Simulation summary

DFT (PBEsol) gives tetragonal Ti<sub>2</sub>Ru<sub>3</sub>PtAl<sub>2</sub> (I-4m2, No. 119) an E<sub>f</sub> of -0.88 eV/atom.

r2SCAN+rVV10 gives rhombohedral SrHfF<sub>6</sub> (R-3m, No. 166) an atomic volume of 13.8 Å³ per atom. In experiments on SrHfF6 (P21/c), the volume is 15.94 Å³/atom (293 K, diffraction).

DFT (PBEsol) predicts that rhombohedral InGa<sub>6</sub>P<sub>7</sub> (R3m, No. 160) (remark: doubtful) has an electron band mass of 0.19 m_e.

vdW-DF predicts that CaNb2O6 (C2/m) (+0.5% biaxial strain in the (001) plane) has an E<sub>strained</sub> − E<sub>unstrained</sub> of 0.561 meV/atom and a mean in-plane stress σ<sub>∥</sub> (positive = tensile) of 0.949 GPa.

r2SCAN meta-GGA predicts that In2GaAlSe4 (C2) (+1.5% biaxial strain in the (001) plane) has a distance from Ga to its farthest first-shell neighbor of 2.427 Å and an out-of-plane strain normal to (001) of -1.437 %.

r2SCAN meta-GGA predicts that SnHgS2 (P3m1) (+1% uniaxial strain along [11-20]) (remark: doubtful: it relaxed to a cell whose proportions differ from the given one's by over 8%) has an atomic volume of 28.2 Å³ per atom.

r2SCAN+D3(BJ) gives monoclinic AuPS<sub>2</sub> (Cm, No. 8) (remark: doubtful) an electron band mass of 0.37 m_e.

GW (G₀W₀@PBE) gives rock-salt HfC (+3% biaxial strain parallel to (111), zero out-of-plane strain) a density of states N(E) averaged over approximately E<sub>F</sub> ± 0.2 eV of 0.130 states/eV per atom.

HSEsol predicts that orthorhombic MoCuAl (Fmmm, No. 69) (constrained to the RuCuAl lattice) has a density of states N(E) averaged over approximately E<sub>F</sub> ± 0.2 eV of 0.318 states/eV per atom.

WC predicts that tetragonal Cd<sub>2</sub>SiS<sub>4</sub> (I-42m, No. 121) has a computed energy gap of 1.95 eV.

rVV10 predicts that trigonal SnPbSi<sub>2</sub>S<sub>6</sub> (P312, No. 149) has a bulk modulus of 29 GPa.

rev-vdW-DF2 gives O1-NiO<sub>2</sub> (uniaxially strained by +0.75% along [1-100]) a computed energy gap of 0.69 eV.